According to DFT (PBE), CrNaS$_2$ (P6$_3$mc) has a net spin moment of 0.00 μ_B/atom.
According to DFT (r2SCAN), AlRh$_5$Mn$_2$B$_2$ (P4/mbm) has a formation enthalpy of -0.67 eV/atom.
At the DFT (r2SCAN) level, AgPbF6 (P-1) shows a volume per atom of 15.3 Å^3/atom.
At the DFT (r2SCAN) level, Tm$_2$O$_3$ (R$\bar{3}$c) shows a density of 9.35 g cm⁻³ and a decomposition energy (negative if stable) of 48 meV/atom. In the lab, Tm2O3 (cubic, Ia-3) shows a density of 8.77 g/cm³.
At the r2SCAN+rVV10 level, PdSe2Br6 (P-1) shows a density of 4.55 g cm⁻³, a decomposition energy (negative if stable) of 0 meV/atom and an E$_{coh}$ of 2.32 eV/atom.
According to hybrid DFT (HSE06), BaPS$_3$ (P2$_1$/c) has a theoretical smallest direct gap of 4.27 eV. Experimentally, it has a band gap of 4.3 eV (powder, 295 K, UV-vis diffuse reflectance).
According to DD-RSH-CAM with spin-orbit coupling, TiAg$_2$Br$_6$ (R$\bar{3}$) has a theoretical band gap of 2.92 eV.
According to DFT (PBE), RbFeSiO4 (P63) has a net spin moment of 0.00 μ_B/atom.
At the r2SCAN+rVV10 level, Pd$_2$IBrCl$_2$ (P1) shows a theoretical difference between the minimum direct gap and the fundamental band gap of the freestanding monolayer of 0.29 eV, a depth of the highest occupied state below the vacuum level in an isolated layer of 6.06 eV, a vacuum level offset ΔE$_{vac}$ between the two sides of an isolated layer of 1.03 eV, a theoretical band gap shift of the free-standing single layer relative to the bulk of 0.34 eV and an isolated-layer net areal moment density m/A of 0 μB per nm².
At the DFT (PBE) level, BiPt$_2$Y$_2$Sb (P$\bar{4}$m2) shows a density of 10.01 g cm⁻³, a decomposition energy (negative if stable) of 2 meV/atom, an E$_{coh}$ of 5.24 eV/atom and a D(E$_F$) of 0.008 per eV per atom.
According to r2SCAN+rVV10, Fe$_2$Sr$_2$O$_5$ (I4/mmm) has a volume per atom of 13.1 Å^3/atom. In the lab, Fe2Sr2O5 (Ima2) shows a volume of 13.57 Å³/atom (diffraction).
At the DFT (r2SCAN) level, NiPdAs (P-62m) shows a density of 9.64 g cm⁻³, a decomposition energy (negative if stable) of 27 meV/atom, an E$_{coh}$ of 4.18 eV/atom and a D(E$_F$) of 0.63 per eV per atom. In the lab, NiPdAs (majakite) shows a density of 10.5 g/cm³ (calculated from cell, X-ray).
At the r2SCAN+rVV10 level, Tl$_5$RbO$_3$ (P31m) shows a formation enthalpy of -0.83 eV/atom.
According to r2SCAN+U, FeSbOF6 (Cc) has a formation enthalpy of -2.35 eV/atom.
At the DFT (r2SCAN) level, Au$_2$MgCa (Fm$\bar{3}$m) shows a net spin moment of 0.00 μ_B/atom.
According to DFT (r2SCAN), CuBiRaS$_3$ (Cmcm) has a net spin moment of 0.00 μ_B/atom.
According to r2SCAN+rVV10, O6Se2Tc (Imm2, #44) has a density of 4.95 g cm⁻³, a decomposition energy (negative if stable) of 65 meV/atom and an E$_{coh}$ of 4.27 eV/atom.
At the DFT (r2SCAN) level, U$_4$BC$_3$ (C2/m) shows a maximum local magnetic moment of 0.85 μB, a magnetization of 0.00 T, an absolute value of the spin polarization at E$_F$ of 0.0 % and an E(lowest non-FM order) − E(FM) of -29.1 meV per magnetic atom.
At the r2SCAN+U level, FeIr(BO3)2 (R-3) shows a volume per atom of 9.1 Å^3/atom.
At the r2SCAN+rVV10 level, CdHg$_3$Se$_4$ (I$\bar{4}$2m) shows a modulus of elasticity in shear of 13 GPa and an elastic modulus of 35 GPa.
At the DFT (r2SCAN) level, Ru$_2$Sr$_2$O$_7$ (Fd$\bar{3}$m) shows a volume per atom of 12.9 Å^3/atom.
According to r2SCAN+rVV10, BiCuSe2 (R-3m) has a net spin moment of 0.00 μ_B/atom.
At the DFT (r2SCAN) level, Be2B2O5 (C2/c) shows a volume per atom of 8.2 Å^3/atom.
At the r2SCAN+rVV10 level, Ag5Ta2Nb3S10 (R3m) shows a formation enthalpy of -0.91 eV/atom.